DFT results

Crystal; Space group; Method; Mean atomic volume [A^3/atom]; measured
eta-MgZn2; -; r2SCAN; 16; volume 16.23 Å³/atom (diffraction)
NiIrSn2; No. 164; r2SCAN; 18; -
Ti2Ir9Zn; No. 123; r2SCAN; 14; -
Nb2WSeS5; Cm; r2SCAN+rVV10; 19; -
CrGeMoO6; P42nm; r2SCAN+U; 10; -
Sc2Ti4Sn3N3; C2/c; r2SCAN; 15; -
Ag2SnAsS4; No. 1; r2SCAN; 21; -
AuSeO3; No. 2; r2SCAN+rVV10; 16; -
WOI2Br2; No. 12; r2SCAN+rVV10; 28; -
BaCaTe2; No. 141; r2SCAN+rVV10; 38; -
YAu2In3; No. 26; r2SCAN; 23; -
Cu(SO2)2(PF6)2; No. 43; r2SCAN; 13; -